The (100) surface of Li2TlMnBr6 (P-1) (5.2 Å film) was studied in DFT (PBEsol), where its electron work function equals 5.4 eV.
Within DFT (PBEsol), Sn2InFe3 (Cmmm) (remark: not the ground state) is found to have a B0 of 120 GPa.
Hf substituting for Cu in chalcopyrite CuGaS2 (I-42d) (1 in 8) was studied in WC (remark: doubtful: the moment doesn't fit the electron count, so bands are partly filled on this k-mesh), where its net μ_spin per cell equals 1.391 μ_B and its highest spin moment of any atom equals 0.423 μ_B.
the (10-10) CuScGe surface (P-62m) (5.6 Å thick film) was studied in vdW-DF (remark: doubtful: it includes the strain energy of another functional's geometry), where its γ_surf equals 1.6 J/m^2.
Within r2SCAN meta-GGA, RhZrMg2 (F-43m) is found to have a N(E) within ~0.4 eV of EF of 0.833 states/eV per atom.
Neutral Pb_Te in CdPb3Se3Te (R3m) (32-atom simulation cell, with respect to the elemental phases) was studied in HSE06 hybrid DFT (remark: doubtful: it includes the strain energy of another functional's geometry), where its defect formation energy equals 2.6 eV.
Within r2SCAN+SOC, GaCu2Y2 (Immm) is found to have a calculated bandgap energy of 0.0 eV.
PtCs2Te2 (C2/m) was studied in r2SCAN meta-GGA, where its cell parameter a equals 12.05 Å, its cell parameter along the b axis equals 8.450 Å, its c-axis lattice parameter equals 4.054 Å, its mass density equals 6.127 g/cc, its average distance from each atom to its closest neighbor equals 3.126 Å and its mean bond length at the Pt site for 4-fold coordination equals 2.665 Å.
Neutral V_Cl in bis(hydrazine)manganese(II) chloride (C2/m) (45-atom supercell) was studied in RS-DDH, where its calculated largest spacing between adjacent energy levels near the Fermi level equals 3.166 eV, its calculated energy gap between occupied and unoccupied states equals 2.068 eV, its net μ_spin per cell equals 14 μ_B and its highest spin moment of any atom equals 4.591 μ_B.
Within r2SCAN meta-GGA, neutral Pt_Ge (next to 2 Pt and 4 W) in Pt2WGe3 (Pmc21) (24-atom supercell) is found to have an average outward displacement of the defect's nearest neighbors of 0.094 Å and a maximum atomic displacement in the host lattice of 0.222 Å.
the (0 0 1) lead dioxide surface (Pnma) (11.3 Å thick film) was studied in BEEF-vdW, where its E_vac − E_CBM equals 7.6 eV.
V substituting for W in Al2WO6 (P42/mnm) (1 in 4) was studied in BEEF-vdW (remark: doubtful), where its net μ_spin per cell equals 0.122 μ_B and its highest spin moment of any atom equals 0.025 μ_B.
Within HSE06 hybrid DFT, neutral Br_i in Bi2CsBr7 (P-1) (40-atom simulation cell, with respect to the elemental phases) is found to have a defect formation energy of 1.0 eV.
In2PtSc (I4/mmm) was studied in DFT (PBEsol), where its heat of formation equals -0.6 eV per atom.
Within HSE12, Pb2La5O12 (C2/m) is found to have a N(E) within ~0.4 eV of EF of 0.507 states/eV per atom.
The (101) surface of SrGaAlSe4 (P4/nbm) (4.8 Å film) was studied in HSE06 hybrid DFT, where its γ_surf equals 0.3 J/m^2.
Neutral V_N (site 1 of 2) in InZr4N3 (P63/mmc) (48-atom supercell) was studied in BEEF-vdW, where its N(E) within ~0.4 eV of EF equals 0.340 states/eV per atom.
L12 Pt3Cr (Pm-3m) was studied in r2SCAN meta-GGA, where its volume per atom equals 15 A^3/atom. Measurements on Pt3Cr (Pm-3m) find a volume of 14.52 Å³/atom (diffraction).
A neutral Si vacancy (site 14 of 14) in SnGeSi14 (R3m) (48-atom cell, from the pure elements) was studied in DFT-LDA (remark: doubtful: it includes the strain energy of another functional's geometry), where its defect formation energy equals 2.0 eV.
CoCr7Mo2Sc2 (Cmm2) (dopants on nearby sites) was studied in r2SCAN meta-GGA, where its N(E) within ~0.4 eV of EF equals 0.949 states/eV per atom and its energy of the pair relative to the two isolated defects equals -0.153 eV.
Neutral V_Mo (site 1 of 2) in Mo2TiSe6 (P3m1) (36-atom simulation cell, with respect to the elemental phases) was studied in MS1 (remark: doubtful: it includes the strain energy of another functional's geometry), where its defect formation energy equals 5.4 eV.
Within DFT (PBEsol), the (0 0 1) calcium nitride fluoride surface (Fd-3m) (4.9 Å thick film) is found to have an E_vac − E_CBM of 1.6 eV.
Within r2SCAN+rVV10, neutral V_F (2-fold site) in PdKRb2F6 (I4/m) (30-atom supercell) is found to have a N(E) within ~0.4 eV of EF of 0.212 states/eV per atom.
Neutral Pd_Si in Ni2Pd4Ge2Si (Amm2) (36-atom simulation cell, with respect to the elemental phases) was studied in DFT (PBEsol), where its defect formation energy equals 4.2 eV.
the (1 0 0) distrontium cerate surface (Pbam) (6.1 Å thick film) was studied in DFT (PBEsol), where its E_vac − E_VBM equals 4.7 eV.
Within r2SCAN meta-GGA, neutral Ni_Si (next to 2 Co, 5 Ni and 6 Si) in Ni3CoSi4 (R3) (32-atom supercell) is found to have a N(E) within ~0.4 eV of EF of 0.338 states/eV per atom.
Cu substituting for Au in Au3Ag7Zn (P3) (1 in 9) was studied in r2SCAN meta-GGA (remark: doubtful), where its N(E) within ~0.4 eV of EF equals 0.242 states/eV per atom.
PtNb4 (Fmmm) was studied in SevenNet-l3i5 (machine-learned potential), where its volume per atom equals 18 A^3/atom.
Within r2SCAN meta-GGA, the (11-20) InZr6C surface (R-3) (8.5 Å thick film) is found to have an average distance from each atom to its closest neighbor of 2.331 Å, an extent of the slab's atomic coordinates along the surface normal of 7.484 Å and a closest atom–atom distance of 2.130 Å.
Ag_Zn in LiNbO3-type zinc metagermanate (R3c) (substitution level 1/14) was studied in r2SCAN0 (remark: doubtful), where its calculated largest spacing between adjacent energy levels near the Fermi level equals 2.355 eV.
the (1 1 0) In2IrBa surface (Cmcm) (8.2 Å thick film) was studied in r2SCAN meta-GGA, where its electron work function equals 3.8 eV.
The (10-10) facet of kotulskite (palladium monotelluride) (P63/mmc) (10.8 Å thick film) was studied in r2SCAN meta-GGA, where its electron work function equals 4.9 eV.